DFT results

compound & symmetry & functional & bulk modulus [GPa] & measured \\
\hline
CuNb2Te4 & Pm & r²SCAN+rVV10 & 66 & - \\
HgCu2GeTe4 & I-4 & r2SCAN & 51 & - \\
Ni3Mg2O5 & Immm & r²SCAN+U & 193 & - \\
HgSn3SbAs & P21/m & r²SCAN+rVV10 & 54 & - \\
Ag2Ba3Li3 & Cmcm & r²SCAN+rVV10 & 17 & - \\
Nb2Ga3 & Fdd2 & r2SCAN & 157 & - \\
Ti2MnF9 & Cc & r²SCAN+U & 16 & - \\
Os7Sc4Ge6 & Im-3m & r2SCAN & 200 & - \\
Al5CuPdBa & Imm2 & r2SCAN & 76 & - \\
Pd8Au2Al & C2/m & r2SCAN & 177 & - \\
high-temperature clinoenstatite (magnesium metasilicate) & C2/c & r2SCAN & 120 & bulk modulus = 106.9 GPa (high-pressure clinoenstatite, 300 K, isothermal, uncertainty 26 GPa) \\
Ni2B & I4/mcm & r2SCAN & 277 & bulk modulus = 236.8 GPa (powder, high-pressure X-ray diffraction) \\
AlB2-type MgB2 & P6/mmm & PBEsol & 152 & bulk modulus = 155 GPa (hexagonal MgB2 (AlB2 type), powder, 300 K, synchrotron x-ray diffraction in diamond anvil cell) \\
Cd4BeSe5 & I-4 & r²SCAN+rVV10 & 58 & - \\
Pd4Au5 & I4/mmm & r2SCAN & 169 & - \\
Ga3CuAs2Te2 & P-4m2 & r²SCAN+rVV10 & 66 & - \\
Ni5Ge & P4/mmm & r2SCAN & 212 & - \\
RbGeIO6 & P312 & r2SCAN & 62 & - \\
ordered Mg0.75Zn0.25Se & P-43m & r²SCAN+rVV10 & 54 & - \\
erbium oxide hydroxide & P2_1/m & r²SCAN+rVV10 & 131 & - \\
double perovskite TaScSr2O6 & P2_1/c & r2SCAN & 165 & - \\
Cu2TiAl & Fm-3m & r2SCAN & 150 & - \\
NiAs-type SnIr & P6_3/mmc & r2SCAN & 173 & - \\
ordered Mg0.5Cd0.5Br2 & R-3m & r²SCAN+rVV10 & 21 & - \\